First-principles data

| Compound | Space group | Method | Birefringence in HSE06 | Refractive index in HSE06 | expt. |
|---|---|---|---|---|---|
| RbAsP₂O₇ | P1̄ | HSE06, on the structure from r2SCAN, of the electrons alone, at long wavelengths | 0.156 | 1.563 | - |
| Li3Ti4Ni4In3Sn | R3m | HSE06, on the structure from r2SCAN+rVV10, of the electrons alone, at long wavelengths | 0.020 | 4.824 | - |
| CaNb₂O₆ | C2/m | HSE06, on the structure from r2SCAN, of the electrons alone, at long wavelengths | 0.186 | 1.936 | CaNb2O6 (Pbcn): refractive index = 2.19 (along c, immersion in S-Se melts) |
| IrAsS | Pbca | HSE06, on the structure from r2SCAN+rVV10, of the electrons alone, at long wavelengths | 0.028 | 3.543 | - |
| HfSnS₃ | Cmc2₁ | HSE06, on the structure from r2SCAN+rVV10, of the electrons alone, at long wavelengths | 0.217 | 2.955 | - |
| HfNbONS2 | P21 | HSE06, on the structure from r2SCAN+rVV10, of the electrons alone, at long wavelengths | 0.170 | 2.942 | - |
| γ-SeO2 | Pmc21 | HSE06, on the structure from r2SCAN+rVV10, of the electrons alone, at long wavelengths | 0.314 | 1.944 | SeO2 (P42/mbc): size of the birefringence = 0.03 (at 589 nm), refractive index = 1.76 (at 589 nm) |
| SiI₂ | R3̄m | HSE06, on the structure from r2SCAN+D4, of the electrons alone, at long wavelengths | 0.727 | 2.716 | - |
| GdBiCr₂O₆ | Pmc2₁ | HSE06, on the structure from r2SCAN, of the electrons alone, at long wavelengths | 0.039 | 2.350 | - |
| RbErMgCl₆ | P312 | HSE06, on the structure from r2SCAN+rVV10, of the electrons alone, at long wavelengths | 0.061 | 1.572 | - |
| GeAs₂Se₃ | P4₁2₁2 | HSE06, on the structure from r2SCAN+rVV10, of the electrons alone, at long wavelengths | 0.138 | 2.799 | - |
| TiTeSe₂O₈ | C2/c | HSE06, on the structure from r2SCAN+rVV10, of the electrons alone, at long wavelengths | 0.072 | 2.046 | - |
| NaGa(CN2)2 | Pnma | HSE06, on the structure from r2SCAN+rVV10, of the electrons alone, at long wavelengths | 0.434 | 1.734 | - |
| GdAuTi₂O₆ | Pmc2₁ | HSE06, on the structure from r2SCAN, of the electrons alone, at long wavelengths | 0.181 | 2.414 | - |
| IrPS | P213 | HSE06, on the structure from r2SCAN+rVV10, of the electrons alone, at long wavelengths | 0.000 | 3.445 | - |
| Mo₁₆S₃₁ | R3m | HSE06, on the structure from r2SCAN+rVV10, of the electrons alone, at long wavelengths | 1.536 | 3.457 | - |
| PbGdFeTiO6 | Pc | HSE06, on the structure from r2SCAN, of the electrons alone, at long wavelengths | 0.015 | 2.431 | - |
| Li₃TaO₄ | P2/c | HSE06, on the structure from r2SCAN, of the electrons alone, at long wavelengths | 0.146 | 1.862 | - |
| α-GeTe | - | HSE06, on the structure from r2SCAN+rVV10, of the electrons alone, at long wavelengths | 0.640 | 5.637 | refractive index = 6 (polycrystal, 298 K, zero-frequency limit, electronic part only) |
| KTa(BO₃)₂ | R3̄ | HSE06, on the structure from r2SCAN, of the electrons alone, at long wavelengths | 0.237 | 1.739 | - |
| Li₃Ti₄PdPt₃In₃Sn | Cm | HSE06, on the structure from r2SCAN+rVV10, of the electrons alone, at long wavelengths | 0.020 | 4.371 | - |
| LiBO₂ | P2₁ | HSE06, on the structure from r2SCAN, of the electrons alone, at long wavelengths | 0.140 | 1.558 | - |
| α-MoTe₂ | - | HSE06, on the structure from r2SCAN+D4, of the electrons alone, at long wavelengths | 1.420 | 3.835 | size of the birefringence = 1.54 (roughly, negative, for light of 1,550 nm, by spectroscopic ellipsometry, on exfoliated multilayer flakes), refractive index = 3.3 (2H, at 1550 nm, along c, spectroscopic ellipsometry) |
| SiBC₂ | F4̄3m | HSE06, on the structure from r2SCAN, of the electrons alone, at long wavelengths | 0.000 | 2.114 | - |